At the DFT (r2SCAN) level, Cd4Te3Se (Pmm2) shows a heat of formation of -0.61 eV/atom.
According to a learned potential, at 300 K with vibrations, on a structure that the potential relaxed and DFT didn't, hexagonal GaN2Ti3 (P63/mmc) has a MLIP atomic volume at room temperature with phonon contributions of 11.80 A^3/atom.
At the DFT (r2SCAN) level, the hexagonal Al3Ge2IrSc3(11-20) surface (P-62m) shows a γ_surf of 1.42 J m-2.
At the DFT (r2SCAN) level, cubic Ag3Sb (Fm-3m) shows a computed VBM–CBM gap of 0.00 eV. In the lab, Ag3Sb (phase not stated) shows a band gap of 0 eV (metallic, no gap).
At the hybrid DFT (HSE06) level, rocksalt strontium sulfide shows a computed VBM–CBM gap of 3.47 eV. Measurements on it find a band gap of 4.1 eV.
At the Ziman's formula (on r2SCAN's electron-phonon coupling, with PBEsol's spin-orbit correction) level, tetragonal Ga4Ta2Y (I4/mmm) shows a temperature coefficient of the phonon-limited resistivity at room temperature (r2SCAN, with any spin-orbit correction) of 0.356 % per K.
According to DFT (r2SCAN), Sn3WO6 (P-1) (no spin) has a computed VBM–CBM gap of 0.78 eV.
According to DFT (r2SCAN), cubic BeCd3S4 (P-43m) has a volume of 22.1 A^3/atom.
According to a photodiode's simulation (drift-diffusion, with HSE06's gap and carriers and r2SCAN's spectrum), monoclinic Ag2CeS4Tl2 (C2/m) (remark: for evenly absorbed light, since the calculation absorbs none) has a PD bandwidth of 0.0487 GHz and a photocurrent density at saturation of 21.7 A/cm².
At the HSE06, on the structure from r2SCAN, of the electrons alone, at long wavelengths level, orthorhombic GaLaMgO4 (Pnma) shows a HSE06-calculated refractive-index anisotropy Δn of 0.024 and a n (HSE06) of 1.828.
At the DFT (r2SCAN) level, cubic gadolinium ruthenate (Fd-3m) shows a ρ of 7.79 g cm⁻³, a formation energy with respect to competing phases of -14 meV per atom and a crystal binding energy relative to isolated atoms of 6.08 eV/atom.
At the r2SCAN, harmonic level, orthorhombic Er4Ge4Na (Pnma) shows a maximum phonon frequency (r2SCAN) of 269 cm-1, a lowest r2SCAN phonon frequency at zone-boundary points q = G/2 (negative if imaginary) of 26 cm-1, a r2SCAN ratio of the top to the bottom of the first phonon gap (1 if gapless) of 1.05, an RMS displacement of Ge along one axis at 0 K (r2SCAN) of 0.042 Å, a Ge phonon band center from r2SCAN of 151 cm-1 and a r²SCAN average force constant of germanium of 108 N/m.
At the DFT (r2SCAN) level, tetragonal SV3 (I-42m) shows a K0 of 213 GPa.
According to r2SCAN's bands fitted to HSE06's (with spin-orbit coupling), monoclinic ordered CsTe0.5Se1.5 (P21/c) has a SOC-included HSE06 gap of the input bands of 2.38 eV.
At the HSE06+D3 level, rhombohedral lead metastannate (R-3) shows a volume of 17.4 A^3/atom. As measured, PbSnO3 (Fd-3m) has a volume of 15.39 Å³/atom (diffraction).
According to DFT (r2SCAN), rhombohedral C4Ti3W (R-3m) has a shear modulus G of 216 GPa and a Young's modulus (Y) of 521 GPa.